A 2D sheet of ordered In0.5Ga0.5Se in #186 (2-layer slab) was studied in HSEsol (remark: doubtful), where its E_vac − E_CBM equals 4.16 eV.

Within PBE+D3(BJ), a 2D sheet of stibnite Sb2S3 (2-layer slab) is found to have an E_vac − E_CBM of 4.13 eV.

A 2D sheet of ZnPS3 in #12 (1L) was studied in rev-vdW-DF2, where its E_vac − E_CBM equals 3.81 eV.

A 2D sheet of Sn3S5Se in #8 (1L) was studied in PBEsol+D3(BJ) (remark: doubtful), where its E_vac − E_CBM equals 5.08 eV.

The (110) surface plane of beta-Lu2Si2O7 (slab thickness = 15.9 Å) was studied in DFT-HSE06, where its E_vac − E_CBM equals 2.04 eV.

A 2D sheet of alpha-SnO (3-layer slab) was studied in PBE+D3(BJ), where its E_vac − E_CBM equals 3.79 eV. As measured, SnO (P4/nmm) has an electron affinity of 3.8 eV (printed film about 4 nm thick, UPS).

Within PBEsol+D3(BJ), a 2D sheet of CdCaCl4 in #12 (1L) is found to have an E_vac − E_CBM of 4.04 eV.

Within DFT-PBE, the (100) surface plane of PbFCl-type BaHCl (slab thickness = 11.1 Å) is found to have an E_vac − E_CBM of 1.29 eV.

The (110) surface plane of ZnSe (slab thickness = 10.0 Å) was studied in DFT-PBEsol, where its E_vac − E_CBM equals 3.87 eV. In experiments on it, the electron affinity is 4.12 eV ((110) face, photoemission ionisation energy minus band gap).

Within DFT-r2SCAN, the (001) surface plane of ordered Ge0.5Si0.5O2 in #13 (slab thickness = 7.0 Å) is found to have an E_vac − E_CBM of 3.99 eV.

Within DFT-PBE, the (010) surface plane of HfLi2O3 in #15 (slab thickness = 13.4 Å) is found to have an E_vac − E_CBM of 2.30 eV.

The (110) surface of AlSb in F-43m (4.4 Å film) was studied in TPSS, where its E_vac − E_CBM equals 3.69 eV. In experiments on the (110) surface of AlSb (F-43m), the electron affinity is 3.65 eV (single crystal, (110) face, photoelectric threshold minus gap).

Within HSE06@PBE, a sheet of W2MoS3Se3 in Cm (1 layer) (remark: doubtful) is found to have an E_vac − E_CBM of 3.41 eV.

Within HSE06@PBE, a sheet of CdGeI4 in Pm (3 layers) is found to have an E_vac − E_CBM of 3.65 eV.

Within DFT-r2SCAN, a (11-20)-oriented film of ordered In0.5Ga0.5N (thickness ≈ 8 Å, indices referred to the ordered cell, Y substituted for the outermost In) is found to have an E_vac − E_CBM of 2.13 eV.

The (100) surface plane of beta-Ga2O3 in #12 (slab thickness = 6.0 Å) was studied in DFT-PBE, where its E_vac − E_CBM equals 4.76 eV. In experiments on it, the electron affinity is 4 eV (single crystal, (100) face, photoemission spectroscopy).

A 2D sheet of ordered MoTe1.5S0.5 in #8 (1L) was studied in rVV10 (remark: doubtful), where its E_vac − E_CBM equals 4.32 eV.

The (100) surface plane of SnSi2Ge3 in #119 (hydrogen-terminated film, 8.1 Å thick) was studied in DFT-PBE, where its E_vac − E_CBM equals 3.48 eV.

The (100) surface plane of Ga3PAs2 in #44 (slab thickness = 5.9 Å) was studied in DFT-PBE, where its E_vac − E_CBM equals 4.86 eV.

Within PBE+D3(BJ), a 2D sheet of HfS3 in #11 (2-layer slab) is found to have an E_vac − E_CBM of 4.86 eV.

A 2D sheet of ordered GeS1.5Se0.5 was studied in DFT-r2SCAN (remark: doubtful), where its E_vac − E_CBM equals 5.64 eV.

The (110) surface plane of GaSb (slab thickness = 4.3 Å) was studied in DFT-PBEsol, where its E_vac − E_CBM equals 3.93 eV. In experiments on it, the electron affinity is 4.06 eV (single crystal, (110) face, photoelectric threshold minus gap).

Within DFT-PBE, the (100) surface of HfO2 in P42/nmc (7.1 Å film) is found to have an E_vac − E_CBM of 2.22 eV. As measured, HfO2 (phase not stated) has an electron affinity of 2.7 eV.

Within DFT-PBEsol, a 2D sheet of W2MoS6 is found to have an E_vac − E_CBM of 4.03 eV.